| compound | space group | case | method | remark | result | measured |
|---|---|---|---|---|---|---|
| Ta$_5$NbC$_6$ | P-6, hexagonal | - | SevenNet-0 (machine-learned potential) | - | G$_{VRH}$ 81.96 GPa; VRH-averaged elastic modulus E 225.7 GPa; C11 385.2 GPa; C12 269.1 GPa; C13 236.4 GPa; C33 507.9 GPa | - |
| GaAl$_2$NSb$_2$ | P3m1, trigonal | - | PET-MAD-S 1.6 (machine-learned potential) | - | C11 -483.4 GPa; C12 608.4 GPa; C13 46.37 GPa; C33 154.0 GPa; C44 -9.42 GPa | - |
| AlSc$_3$N$_4$ | Pmmm, orthorhombic | - | HSE | - | theoretical minimum direct energy gap 1.347 eV | - |
| Nb$_2$MoSi$_6$ | C222, orthorhombic | (001) in-plane biaxial strain of -2.25% | TPSS | - | N(E) within ~0.2 eV of E$_F$ 0.375 states/eV per atom | - |
| MnFeNi6 | P4/mmm | - | PET-OMat-S (machine-learned potential) | - | C44 134.1 GPa | - |
| TaTiS2Se2 | C2/m | +1.5% biaxial strain in the (100) plane, other dimensions held | DFT-LDA | - | N(E) within ~0.2 eV of E$_F$ 0.448 states/eV per atom | - |
| Tl2CdSnTe4 | I-42m | - | GGA-PBE | - | conduction-band effective mass 0.18 m_0 | - |
| SnCdSe$_2$ | - | freestanding sheet | HSE06@PBE | doubtful | EA 3.79 eV | - |
| TiSiC2 | P63mc | - | GGA-PBEsol | - | frequency of the lowest Γ-point optical mode (negative values denote imaginary frequencies) 103.2 1/cm | - |
| EuAu2Sn | Fm-3m | +2.4% biaxial strain in the (110) plane, other dimensions held | GGA-PBEsol | - | magnetic moment per atom 1.70 μB per atom | - |
| Rb$_2$Sn$_2$O$_5$ | P4/mmm, tetragonal | - | GGA-PBE | - | V/N 17.5 Å³/atom | - |
| w-BN | - | +1% axial strain in the [0001] direction | non-SCC DFTB (tight binding) | - | V/N 6.4 Å³/atom | unstrained BN (F-43m): volume = 5.91 Å³/atom (diffraction) |
| PbO | P63mc | - | rev-vdW-DF2 | - | theoretical density 8.576 g/cm^3; mean nearest-neighbor separation 2.362 Å; lattice parameter along the a axis 4.203 Å; c 5.650 Å; minimum nearest-neighbour distance for Pb 2.362 Å | PbO (red, tetragonal (litharge), P4/nmm): density = 9.35 g/cm³ (303 K, X-ray) |
| PdAg$_3$ | I4/mmm, tetragonal | +1.5% axial strain in the [001] direction | DFT-LDA | - | N(E) within ~0.2 eV of E$_F$ 0.291 states/eV per atom; average electron speed at the Fermi level 9.877 10⁵ m/s; E$_{strain}$ 0.567 meV per atom; σ$_{uniaxial}$ (tensile > 0) 0.961 GPa | - |
| NbSe2 | - | sheet | RPBE | - | work function φ 5.44 eV | - |
| GaAs | - | freestanding sheet | PET-OMAD-S (machine-learned potential) | - | frequency of the lowest Γ-point optical mode (negative values denote imaginary frequencies) -82.43 1/cm | - |
| CrFePtNi | P4mm, tetragonal | lattice parameters set to MoFePtNi values | GGA-PBE | - | theoretical energy band gap 0.00 eV | - |
| TaRuCo2 | P4/mmm | +3% shear strain between [001] and [110] | GGA-PBEsol | - | N(E) within ~0.2 eV of E$_F$ 1.077 states/eV per atom; average electron speed at the Fermi level 3.112 10⁵ m/s | - |
| 6H-SiC | - | +3.6% [11-20]/[0001] shear strain | GFN1-xTB (tight binding) | doubtful | conduction-band effective mass 0.63 m_0 | unstrained SiC (6H, P63mc): electron mass = 0.61 m_e |
| TaNb2P3 | P-6m2 | - | r²SCAN | doubtful | N(E) within ~0.2 eV of E$_F$ 0.179 states/eV per atom | - |
| C54 TiSi$_2$ | - | biaxially strained by -2.4% in the (010) plane, cell otherwise fixed | GGA-PBE | - | total DOS at the Fermi energy 0.367 states/eV per atom; E$_{strain}$ 24.61 meV per atom; mean in-plane stress σ$_∥$ (positive = tensile) -12.07 GPa | - |
| Li$_3$FeN$_2$ | Ibam, orthorhombic | under 12 GPa pressure | GGA-PBEsol | - | magnetic moment per atom 0.06 μB per atom | - |
| CuCo$_2$InO$_4$ | C2/m, monoclinic | (001) in-plane biaxial strain of -1% | GGA-PBEsol | - | N(E) within ~0.2 eV of E$_F$ 0.382 states/eV per atom; E$_{strain}$ 1.885 meV per atom; mean in-plane stress σ$_∥$ (positive = tensile) -2.869 GPa | - |
| ScAlN2 | P4/mmm | - | GGA-PBE | doubtful | frequency of the lowest Γ-point optical mode (negative values denote imaginary frequencies) 137.4 1/cm | - |
| In2AsP | P-4m2 | +2% uniaxial strain along [001] | GGA-PBE | - | frequency of the lowest Γ-point optical mode (negative values denote imaginary frequencies) 58.86 1/cm | - |
| Pd$_6$GeSi$_2$ | P-62m, hexagonal | +1.5% axial strain in the [11-20] direction | LAK | - | V/N 15.3 Å³/atom | - |
| matlockite (PbFCl) | P4/nmm | -1.5% biaxial strain in the (001) plane | CHGNet 0.3.0 (machine-learned potential) | - | V/N 20.9 Å³/atom | unstrained PbFCl (P4/nmm): volume = 20.31 Å³/atom (diffraction) |
| TaTe$_2$ | - | freestanding sheet | DFT-LDA | - | N(E) within ~0.2 eV of E$_F$ 1.011 states/eV per atom | - |
| GaAlNAs | Pmm2, orthorhombic | lattice parameters set to GaAlNP values | LAK | - | theoretical energy band gap 0.00 eV | - |
| CdZn2O3 | Imm2 | +1.5% biaxial strain in the (001) plane, other dimensions held | HSE06@PBE | - | theoretical energy band gap 1.70 eV | - |
| cubic Pb2TiMoO6 | Fm-3m, #225 | on the lattice of Ba2TiMoO6 | DFT-LDA | doubtful | magnetic moment per atom 0.00 μB per atom | - |
| SnGeTe$_2$ | R-3m, rhombohedral | uniaxial strain ∥ [11-20]: +2%, transverse dimensions constant | GGA-PBEsol | - | mean nearest-neighbor separation 3.013 Å; minimum distance from Sn to its nearest neighbors 3.126 Å; longest Sn–X distance (X = first-shell neighbor) 3.156 Å | - |